[DFT (PBEsol)] K2CaCd2Te4 in C2/m, #12: formation enthalpy = -0.92 eV per atom
[r2SCAN+SOC] Cu2GeTe3 in Imm2, -2% biaxial strain in the (010) plane: density of states within about 0.2 eV of the Fermi energy = 0.130 states/eV per atom, ΔE vs. the undeformed cell = 7.183 meV atom⁻¹, average in-plane stress (tensile positive) = -2.183 GPa
[GFN1-xTB (tight binding)] Ga4P3Sb in P3m1, #156 (remark: without LO-TO splitting): maximum zone-center phonon frequency (no LO-TO splitting) = 341 cm-1
[DFT (PBEsol)] Al4P3As in P-4m2, #115, ε = +1.6% along [100], all other strain components zero: ΔE vs. the undeformed cell = 2.417 meV atom⁻¹, σ (uniaxial, tension positive) = 2.328 GPa
[DFT (PBEsol)] MgHfNiZn in F-43m, #216, cell parameters taken from MgHfPtZn: density of states within about 0.2 eV of the Fermi energy = 0.588 states/eV per atom, mean magnitude of the group velocity on the Fermi surface = 4.000 10⁵ m/s, largest on-site spin moment = 0.000 μ_B, orientationally averaged unscreened plasma frequency = 4.073 eV, bulk resistivity × MFP, directional mean = 13.65 10⁻¹⁶ Ω m²
[DFT (PBEsol)] HfRuSi in Pnma: formation enthalpy = -0.95 eV per atom
[hybrid DFT (HSE06)] CsNaS in P-6m2, #187: volume per atom = 32.6 Å³ per atom; vs lab value: CsNaS (P4/nmm): volume = 30.43 Å³/atom (diffraction)
[SevenNet-0 (machine-learned potential)] MgCd4Se2Te3 in I-4m2, #119: C44 = 15.54 GPa, Hill-averaged Poisson ratio = 0.365, vL (polycrystal) = 3.162 km/s, speed of sound (shear waves, polycrystal) = 1.456 km/s, θD from the mean sound velocity = 152.2 K